Simulation summary

| Compound | System | measured | Theory | Remark | top zone-centre optical mode [1/cm] |
|---|---|---|---|---|---|
| sellaite (MgF2) | uniaxial strain ∥ [001]: -1% | unstrained MgF2 (rutile, P42/mnm): highest zone-centre phonon 511.2 cm⁻¹ (single crystal, 300 K, Raman spectroscopy) | PBEsol | without LO-TO splitting | 506 |